Task: estimate the PBE+U result for tetragonal BaTiO3 (space group P4mm) (+2.4% biaxial strain in the (100) plane) (remark: without LO-TO splitting).
Answer: highest-frequency Γ mode without LO–TO splitting 468 cm-1
When unstrained BaTiO3 (tetragonal perovskite, P4mm) is measured, the highest zone-centre phonon is 520 cm⁻¹ (powder, 300 K, Raman spectroscopy).

Task: estimate the DFT (PBEsol) result for LaBiSc₂O₆ (space group P3̄m1) (on the lattice of LaYSc2O6).
Answer: hole conductivity effective mass (directional harmonic mean) 1.477 m0

Task: estimate the r2SCAN meta-GGA result for Sn2Ge5Si5 (space group P3m1) (remark: doubtful: the gap is so narrow that the bands may be crossed or inverted).
Answer: theoretical minimum direct energy gap 0.098 eV

Q: What does optB86b-vdW give for CdMn3Te4 (space group P-3m1)?
A: The atomic volume is 24.3 Å^3/atom.

Q: What does r2SCAN meta-GGA give for Li7NbO6 (space group R3) (-2% biaxial strain in the (0001) plane)?
A: The hole conductivity effective mass (directional harmonic mean) is 1.269 m0.

Task: estimate the r2SCAN meta-GGA result for In4P2AsSb (space group Pm).
Answer: theoretical Eg 0.00 eV

Task: estimate the DFT (PBE) result for Ni₂AgSn₂ (space group P3m1).
Answer: ΔEf -0.07 eV atom⁻¹

Task: estimate the DFT (PBE) result for VRu₂NiSi₂ (space group Pmc2₁).
Answer: N(E) within ~0.4 eV of EF 0.764 states/eV per atom

Task: estimate the r2SCAN+D3(BJ) result for In₄Sb₃P (space group P4̄3m).
Answer: ΔEf -0.21 eV atom⁻¹

Q: What does MACE-MPA-0 (machine-learned potential) give for La₃Mn₃Al₂C₂ (space group P4̄m2) (at 4 GPa)?
A: The atomic volume is 18.4 Å^3/atom.

Task: estimate the DFT (PBEsol) result for cubic perovskite SrCoO₃.
Answer: unit-cell parameter a 3.783 Å, ρ 5.968 g/cm^3, ⟨dNN⟩ 2.048 Å, distance from cobalt to the closest atom in its first coordination shell 1.891 Å and largest Co–ligand distance in the first coordination shell 1.891 Å
As measured, SrCoO3 (Pm-3m) has a = 3.836 Å (cubic perovskite) and a density of 5.605 g/cm³ (perovskite, from unit-cell volume).

Q: What does PET-MAD-S 1.6 (machine-learned potential) give for ZnTe (space group F-43m) (remark: without LO-TO splitting)?
A: The highest-frequency Γ mode without LO–TO splitting is 180 cm-1.
Experimentally, ZnTe (F-43m) has a highest zone-centre phonon of 177 cm⁻¹ (zinc blende, single crystal, 300 K, off-resonance Raman).

Q: What does DFT-LDA give for MoVS3Se (space group P3m1) (remark: doubtful: it includes the strain energy of another functional's geometry)?
A: The ΔEf is -0.99 eV atom⁻¹.

Task: estimate the PBE+D2 result for MnCo₇ (space group Cmm2) (+3% uniaxial strain along [100]).
Answer: theoretical Eg 0.00 eV

Q: What does DFT-LDA give for a nanosheet of FeCoO₄ (+2% biaxial strain in its plane)?
A: The magnetization M is 0.30 μB/atom.

Task: estimate the MACE-MPA-0 (machine-learned potential) result for LuGa₂AlO₆ (space group Cm).
Answer: atomic volume 11.7 Å^3/atom

Q: What does DFT (PBEsol) give for In₂Al₂As₃Bi (space group R3m)?
A: The N(E) within ~0.2 eV of EF is 0.116 states/eV per atom.

Task: estimate the DFT (PBE) result for PtNiSi₂ (space group P2₁) (+3% biaxial strain in the (001) plane, other dimensions held).
Answer: N(E) within ~0.4 eV of EF 0.322 states/eV per atom and average of the two in-plane principal stresses (tension taken as positive) 9.854 GPa

Q: What does DFT (PBE) give for pyrochlore Pb₂Ta₂O₇?
A: The average electron effective mass is 1.03 m0.

Task: estimate the SCAN result for CrO (space group P4₂/mmc) (+1.6% biaxial strain in the (001) plane, other dimensions held).
Answer: magnetization M 0.00 μB/atom

Task: estimate the r2SCAN meta-GGA result for ZrTa₂C₃ (space group P3̄m1) (+3.6% biaxial strain in the (0001) plane).
Answer: unit-cell parameter a 3.328 Å, lattice parameter c 15.40 Å, ρ 10.99 g/cm^3, ⟨dNN⟩ 2.300 Å, distance from zirconium to the closest atom in its first coordination shell 2.352 Å and largest Zr–ligand distance in the first coordination shell 2.367 Å

Q: What does DFT (PBEsol) give for CuPt₇ (space group Fm3̄m) (+0.5% uniaxial strain along [110])?
A: The N(E) within ~0.2 eV of EF is 1.202 states/eV per atom, the E_strained − E_unstrained is 0.233 meV per atom and the tension-positive uniaxial stress is 1.162 GPa.

Task: estimate the DFT (PBE) result for Y₂ScGaN₄ (space group R3m).
Answer: average electron effective mass 0.29 m0

Q: What does DFT (PBEsol) give for TiGeSiO₆ (space group P2) (-2.4% uniaxial strain along [001])?
A: The hole conductivity effective mass (directional harmonic mean) is 2.380 m0, the E_strained − E_unstrained is 2.296 meV per atom and the tension-positive uniaxial stress is -1.708 GPa.

Task: estimate the r2SCAN meta-GGA result for B2 YMg (space group Pm-3m).
Answer: atomic volume 27.7 Å^3/atom
When it is measured, the volume is 27.37 Å³/atom (diffraction).

Q: What does HSE06 hybrid DFT give for a nanosheet of As₂Te₃ (+1.5% uniaxial strain along a shortest lattice vector)?
A: The theoretical Eg is 0.95 eV.

Task: estimate the r2SCAN meta-GGA result for InAlPSb (space group P3m1).
Answer: lowest optical phonon frequency at Γ (imaginary shown as negative) 55.88 cm-1

Task: estimate the DFT-LDA result for W₂S₃Te (space group P3m1) (-3.6% uniaxial strain along [1-100]).
Answer: average electron effective mass 0.48 m0

Task: estimate the DFT-LDA result for AlB2-type ScB₂ (+1% uniaxial strain along [11-20]).
Answer: N(E) within ~0.2 eV of EF 0.309 states/eV per atom and mean Fermi speed 5.956 10⁵ m/s

Task: estimate the PBE+D3(BJ) result for TiMo2NbS8 (space group P3m1) (+1% biaxial strain in the (0001) plane).
Answer: unit-cell parameter a 3.254 Å, lattice parameter c 23.72 Å, ρ 4.499 g/cm^3, ⟨dNN⟩ 2.428 Å, distance from sulfur to the closest atom in its first coordination shell 2.409 Å and largest S–ligand distance in the first coordination shell 2.458 Å

Task: estimate the MACE-MPA-0 (machine-learned potential) result for Ti₃V₂CN₄ (space group R3̄m).
Answer: Hill shear modulus 127.3 GPa, modulus of elasticity (Hill average) 325.1 GPa, elastic stiffness constant C11 387.5 GPa, elastic stiffness constant C12 149.9 GPa, elastic stiffness constant C13 175.8 GPa and elastic stiffness constant C33 405.9 GPa

Q: What does r2SCAN meta-GGA give for Na₃PaF₈ (space group I4/mmm)?
A: The lowest optical phonon frequency at Γ (imaginary shown as negative) is 59.85 cm-1, the direction-averaged optical dielectric constant is 2.192, the long-wavelength refractive index n∞ averaged over polarisation directions is 1.480 and the birefringence (ne − no) is -0.011.